cubic CsRbW4O12 in No. 216 / DFT-PBE / mean density of states in a window of roughly ±0.4 eV centred on EF 0.502 states/eV per atom
tetragonal Ga3PAs2 in No. 119 / PBEsol+D3 / atomic volume 22 Å3/atom
tetragonal LaCu2Ge2(100) surface in No. 139, 6.4 Å film / rev-vdW-DF2 / computed band gap Eg 0.0 eV
wurtzite HgTe in P63mc, (10-10) surface, 12.0 Å film / DFT-PBE / E_vac − E_CBM 4.4 eV; vs lab value: HgTe (F-43m): electron affinity = 5.5 eV
KFe2As2 in I4/mmm / DFT-PBEsol / lattice parameter a 3.689 angstrom / c-axis length 13.86 angstrom / mass density 5.293 g cm⁻³ / mean nearest-neighbour (NN) spacing 2.513 angstrom / minimum nearest-neighbour distance 2.308 angstrom; vs lab value: a = 3.825, c = 13.785 Å (1.7 K, neutron powder diffraction)
monoclinic YInB2N4 in No. 8 / DFT-r2SCAN / atomic volume 12 Å3/atom
monoclinic TaWN2 in No. 8 / DFT-PBEsol / minimum nearest-neighbour distance 1.933 angstrom
hexagonal SnGe3 in No. 186 / DFT-PBEsol / computed gap between the highest occupied and lowest unoccupied levels 0.000 eV
monoclinic InI in No. 15, zinc dopant on an indium site, 1 in 14 / DFT-r2SCAN / lattice parameter a 4.964 angstrom / unit cell dimension b 12.79 angstrom / c-axis length 4.600 angstrom / average nearest-neighbor distance at the 7-coordinate dopant site 3.170 angstrom / volume change per atom -3.676 %
cubic SiGe7 in No. 215 / DFT (LDA) / arithmetic mean of the Voigt and Reuss shear moduli 57.42 GPa / VRH Young's modulus 137.8 GPa / alloy formation energy referenced to the Fd-3m phases of silicon and germanium 5.907 meV atom⁻¹ / VRH Poisson's ratio 0.200 / Vickers hardness predicted by an empirical model 8.670 GPa / longitudinal wave speed cL in a polycrystal 5.438 km/s
hexagonal Mn2IrCoGe2 in No. 187, ruthenium dopant on an iridium site, 1 in 6 / DFT-PBEsol / substitutional energy 0.1 eV
orthorhombic Ta2CuAl in No. 47 / DFT-PBEsol / bulk modulus 182 GPa
orthorhombic PtSi(001) surface in No. 62, 5.9 Å film / DFT-PBE (remark: doubtful: it includes the strain energy of another functional's geometry) / surface energy per unit area 1.6 J/m2
CoB, slab model of the (010) surface, about 11 Å thick, with P for the outermost B / DFT-PBE / mean density of states in a window of roughly ±0.2 eV centred on EF 0.750 states/eV per atom
monoclinic HfZrS3Te in No. 8, two-dimensional structure, 1 layer / DFT (LDA) (remark: doubtful) / workfunction 5.3 eV
tetragonal MgSc2Ga2 in No. 127 / DFT (LDA) / mean density of states in a window of roughly ±0.2 eV centred on EF 0.706 states/eV per atom
trigonal CdHgSe2(11-20) surface in No. 156, 4.4 Å film / DFT-PBE / E_vac − E_CBM 4.0 eV
Cu(110) surface, 6.3 Å film / DFT-PBEsol / surface energy per unit area 1.9 J/m2; vs lab value: Cu (Fm-3m): mean surface energy = 1.72 J/m² (polycrystal)
monoclinic SiGe in No. 6, aluminum dopant on a silicon site (site 4 of 4), 1 in 16 / GFN1-xTB (tight binding) / computed gap between the highest occupied and lowest unoccupied levels 0.000 eV
hexagonal LuOs3B2 in No. 191, platinum dopant on an osmium site, 1 in 18 / DFT-PBE (remark: doubtful: it includes the strain energy of another functional's geometry) / substitutional energy -0.7 eV
monoclinic GeSi2N4 in No. 11, oxygen dopant on a nitrogen site (site 3 of 4), 1 in 16 / DFT-PBE / total spin magnetic moment of the cell 1 Bohr magnetons / largest on-site spin moment 0.744 Bohr magnetons
cubic Cs2ReCl6 in No. 225, gallium dopant on a rhenium site, 1 in 4 / DFT-r2SCAN / lattice parameter a 10.33 angstrom / average nearest-neighbor distance at the 6-coordinate dopant site 2.394 angstrom / volume change per atom -0.515 %
zincblende CdO(110) surface, 10.9 Å film / DFT-PBE / computed band gap Eg 0.5 eV; vs lab value: bulk CdO (Fm-3m): optical gap = 2.5 eV (direct)
monoclinic Ti2CN(010) surface in No. 12, 6.0 Å film / DFT-r2SCAN (remark: doubtful: it includes the strain energy of another functional's geometry) / surface energy per unit area 3.4 J/m2
VMoS2Se2 in P-6m2, neutral Mo-on-V antisite, 24-atom cell / optB88-vdW / mean density of states in a window of roughly ±0.4 eV centred on EF 0.329 states/eV per atom / degree of spin polarisation around EF -8.16 % / total spin magnetic moment of the cell 1.215 Bohr magnetons / largest on-site spin moment 0.398 Bohr magnetons
BaSrTiPbO6 in Pmm2 / DFT-PBE / atomic volume 15 Å3/atom
rhombohedral Mg5Au in No. 155, platinum dopant on a gold site, 1 in 4 / rVV10 (remark: doubtful) / mean density of states in a window of roughly ±0.4 eV centred on EF 0.347 states/eV per atom
epsilon-HfH2 / DFT-PBEsol / mean density of states in a window of roughly ±0.4 eV centred on EF 0.188 states/eV per atom
monoclinic Co3NiSi4(001) surface in No. 4, 8.9 Å film / MACE-MPA-0 (machine-learned potential) / surface energy per unit area 1.5 J/m2
orthorhombic Mn2GaAl(110) surface in No. 47, 13.0 Å film / WC (remark: doubtful) / DOS(EF) 0.658 states/eV per atom / degree of spin polarisation around EF -46.42 %
Cu3Au-type HfRh3(111) surface, 4.5 Å film / DFT-r2SCAN / workfunction 4.5 eV
TiGeSi in Fdd2, (010) surface, 4.3 Å film / DFT (LDA) / mean density of states in a window of roughly ±0.2 eV centred on EF 0.780 states/eV per atom